We ran DFT-HSE06 on Zr2TlN (space group P63/mmc) and found that its computed energy band gap is 0.0 eV.

We ran DFT-HSE06 on La3SbO7 (space group Cmcm) and found that its computed energy band gap is 4.6 eV.

When SbAsTe3 (space group C2/m) is calculated with HSE06 with spin-orbit coupling, the computed energy band gap is 0.7 eV.

We ran DFT-HSE06 on orthorhombic scandium platinum telluride (Sc7Pt2Te2) (space group Imm2) and found that its computed energy band gap is 0.0 eV.

When tetragonal actinium indium telluride (Ac2InTe) (space group P4/mmm) is calculated with DFT-r2SCAN, the computed energy band gap is 0.0 eV.

When monoclinic zirconium tin molybdenum oxide (Zr7SnMo16O64) (space group C2/m) is calculated with rev-vdW-DF2, the computed energy band gap is 3.1 eV.

We ran DFT-r2SCAN on hexagonal gold lead antimonide (Au2PbSb) (space group P-6m2) and found that its computed energy band gap is 0.0 eV.

When tetragonal Nd2Cu3Ga5 intermetallic (space group P-4m2) is calculated with DFT-r2SCAN (remark: 4f levels left out), the computed energy band gap is 0.0 eV.

We ran DFT-r2SCAN on tetragonal Ni8Sn intermetallic (space group I4/mmm) and found that its computed energy band gap is 0.0 eV.

We ran DFT-r2SCAN on monoclinic Rh2PtSn4 intermetallic (space group C2/m) and found that its computed energy band gap is 0.0 eV.

When cubic titanium zinc nitride (Ti3Zn3N) (space group Fd-3m) is calculated with DFT-HSE06, the computed energy band gap is 0.0 eV.

When Fe2TiO5 (pseudobrookite, Cmcm) is measured, the band gap is 2.3 eV. We ran DFT-HSE06 on triclinic iron(III) titanate (space group P-1) and found that its computed energy band gap is 3.2 eV.

We ran DFT-r2SCAN on orthorhombic Tc5Co6Al intermetallic (space group Cmmm) and found that its computed energy band gap is 0.0 eV.

When MgGaAlSe4 (space group I-4) is calculated with DFT-HSE06, the computed energy band gap is 3.2 eV.

When tetragonal strontium magnesium titanium oxide (Sr2MgTi3O9) (space group P4/mmm) is calculated with DFT-HSE06, the computed energy band gap is 3.4 eV.

When rhombohedral NaBa3SbO6 (space group R-3c) is calculated with DFT-HSE06, the computed energy band gap is 4.7 eV.

We ran DFT-r2SCAN on Ba6SnSbN2 (space group P-6m2) and found that its computed energy band gap is 0.0 eV.

When cubic MgGe26Te27 (space group Fm-3m) is calculated with HSEsol, the computed energy band gap is 0.5 eV.

We ran DFT-HSE06 on Cs12CaHg11Sb12Se36 (space group Cm) and found that its computed energy band gap is 1.9 eV.

In the lab, K2SrTa2O7 (I4/mmm) shows an optical gap of 3.8 eV (roughly, at an unstated temperature, by diffuse reflectance, on a powder). We ran DD-r2SCANH with spin-orbit coupling on Ruddlesden–Popper K2SrTa2O7 and found that its computed energy band gap is 4.8 eV.

When Al3BN4 (space group Cm) is calculated with DFT-HSE06, the computed energy band gap is 5.3 eV.

When monoclinic strontium gallium oxide (Sr3Ga2O6) (space group C2/m) is calculated with DD-r2SCANH with spin-orbit coupling, the computed energy band gap is 6.1 eV.

When orthorhombic dirubidium trisulfide (space group Cmc21) is calculated with r2SCAN+rVV10, the computed energy band gap is 1.6 eV.

When Cd3ZnS4 (space group P-43m) is calculated with DD-r2SCANH with spin-orbit coupling, the computed energy band gap is 2.9 eV.